First-principles data

Q: What does GW (G₀W₀@PBE) give for NaCl-type RbBr (at 2 gigapascals)?
A: The calculated smallest direct gap is 6.936 eV.
In experiments on RbBr (rocksalt, Fm-3m) at ambient pressure, the band gap is 7.4 eV.

Q: What does PBEsol give for TaSiC2 (space group R3m)?
A: The elastic constant C13 is 109.2 GPa, the elastic constant C33 is 400.4 GPa, the elastic constant C44 is 50.02 GPa, the Poisson's ratio (Hill average) is 0.307, the longitudinal speed of sound in a polycrystal is 6.467 km/s and the transverse speed of sound in a polycrystal is 3.414 km/s.

Task: estimate the r²SCAN+rVV10 result for fcc Rh.
Answer: elastic constant C44 206.3 GPa, Poisson's ratio (Hill average) 0.257, longitudinal speed of sound in a polycrystal 6.448 km/s, transverse speed of sound in a polycrystal 3.690 km/s and elastic Debye temperature 510.7 K
In the lab, it shows a C44 of 184 GPa (single crystal), a Poisson's ratio of 0.26 (fcc), a longitudinal speed of sound of 6190 m/s (fcc, 293 K), a transverse speed of sound of 3470 m/s and a Debye temperature of 500 K (fcc, calorimetric, low-temperature limit).

Q: What does PET-OMAD-S (machine-learned potential) give for V2O5 (vanadium oxide) (space group Cmmm)?
A: The volume is 11 Å³ per atom.
Measurements on V2O5 (Pmmn) find a volume of 12.91 Å³/atom (diffraction).